Calculated properties

We ran PBE on NiFeMn₂ (P4/mmm) and found that its lattice constant a is 2.875 Å, its lattice constant c is 11.44 Å, its density is 7.884 g/cm³, its mean distance to the nearest neighbour is 2.474 Å, its shortest distance from Ni to its first shell of neighbours is 2.510 Å and its longest distance from Ni to its first shell of neighbours is 2.514 Å. We ran PBE on HfZnO₃ (R3c) and found that its lattice constant a is 5.329 Å, its lattice constant c is 14.46 Å, its density is 8.176 g/cm³, its mean distance to the nearest neighbour is 2.018 Å, its shortest distance from Hf to its first shell of neighbours is 2.063 Å and its longest distance from Hf to its first shell of neighbours is 2.132 Å. When NbTaO₅ (P2₁/m) (at 8 GPa) is calculated with PBEsol, the lattice constant a is 3.855 Å, the lattice constant b is 3.783 Å, the lattice constant c is 12.78 Å, the density is 6.304 g/cm³ and the mean distance to the nearest neighbour is 1.872 Å. We ran LDA on Sr2AlNbO6 (P4/mmm) (+1.6% biaxial strain in the (001) plane) and found that its lattice constant a is 3.951 Å, its lattice constant c is 7.622 Å, its density is 5.458 g/cm³, its mean distance to the nearest neighbour is 2.064 Å, its shortest distance from Nb to its first shell of neighbours is 1.927 Å and its longest distance from Nb to its first shell of neighbours is 1.976 Å. When Ge₃SiC (R3m) (-1% uniaxial strain along [0001]) is calculated with PBEsol, the lattice constant a is 3.680 Å, the lattice constant c is 45.16 Å, the density is 4.852 g/cm³, the mean distance to the nearest neighbour is 2.158 Å, the shortest distance from Ge to its first shell of neighbours is 1.975 Å and the longest distance from Ge to its first shell of neighbours is 2.429 Å. When Sr3LaTaAl3O12 (Amm2) (+0.8% uniaxial strain along [100]) is calculated with PBEsol, the lattice constant a is 3.910 Å, the lattice constant b is 10.81 Å, the lattice constant c is 10.84 Å, the density is 6.201 g/cm³, the mean distance to the nearest neighbour is 2.042 Å and the shortest distance from O to its first shell of neighbours is 1.875 Å. We ran PBE on Al₃YSc₂O₉ (Cmmm) and found that its lattice constant a is 5.193 Å, its lattice constant b is 15.64 Å, its lattice constant c is 3.671 Å, its density is 4.496 g/cm³ and its mean distance to the nearest neighbour is 1.932 Å. When ZnBe₃O₄ (Amm2) is calculated with PBE, the lattice constant a is 2.799 Å, the lattice constant b is 6.794 Å, the lattice constant c is 7.273 Å, the density is 3.756 g/cm³, the mean distance to the nearest neighbour is 1.669 Å and the shortest distance from Zn to its first shell of neighbours is 1.897 Å. When NiCo₃Fe₄ (Im3̄m) is calculated with PBE, the lattice constant a is 5.687 Å, the density is 8.284 g/cm³ and the mean distance to the nearest neighbour is 2.463 Å. When Al₃In₃P₄As₂ (Cm) is calculated with PBEsol, the lattice constant a is 15.03 Å, the lattice constant b is 4.055 Å, the lattice constant c is 9.660 Å, the density is 4.098 g/cm³, the mean distance to the nearest neighbour is 2.425 Å and the β of the conventional cell is 105.8 °. We ran PBEsol on MnP-type NiSi (Pnma) (at 5 GPa) and found that its lattice constant a is 5.070 Å, its lattice constant b is 3.340 Å, its lattice constant c is 5.435 Å, its density is 6.264 g/cm³, its mean distance to the nearest neighbour is 2.252 Å and its shortest distance from Si to its first shell of neighbours is 2.252 Å. In experiments on NiSi (B31 (MnP type), Pnma) at ambient pressure, the density is 5.86 g/cm³. In experiments on NiSi (Pnma), a = 5.186, b = 3.331, c = 5.625 Å (powder X-ray diffraction, on the paper's own axes). We ran PBEsol on Ca2Ni6P5 (I4/mmm) (+3% uniaxial strain along [001]) and found that its lattice constant a is 3.794 Å, its lattice constant c is 24.30 Å, its density is 5.574 g/cm³, its mean distance to the nearest neighbour is 2.359 Å, its shortest distance from Ca to its first shell of neighbours is 2.923 Å and its longest distance from Ca to its first shell of neighbours is 3.064 Å. We ran PBE on TiVPb3 (Cmce) and found that its lattice constant a is 6.171 Å, its lattice constant b is 20.68 Å and its lattice constant c is 7.097 Å. We ran PBE on Mo₂W₅ (C2/m) and found that its lattice constant a is 9.536 Å, its lattice constant b is 4.492 Å, its lattice constant c is 5.277 Å, its density is 16.41 g/cm³, its mean distance to the nearest neighbour is 2.750 Å and its β of the conventional cell is 95.77 °. When Sn₂Cu₃Ag₃ (Pmm2) (at 2.5 GPa) is calculated with PBEsol, the lattice constant a is 4.452 Å, the lattice constant b is 5.750 Å, the lattice constant c is 4.938 Å, the density is 9.872 g/cm³, the mean distance to the nearest neighbour is 2.737 Å and the shortest distance from Ag to its first shell of neighbours is 2.741 Å. When NbInPb₂O₆ (Amm2) (+2% biaxial strain in the (100) plane) is calculated with PBE, the lattice constant a is 8.035 Å, the lattice constant b is 6.140 Å, the lattice constant c is 6.288 Å, the density is 7.688 g/cm³, the mean distance to the nearest neighbour is 2.052 Å and the shortest distance from O to its first shell of neighbours is 1.841 Å.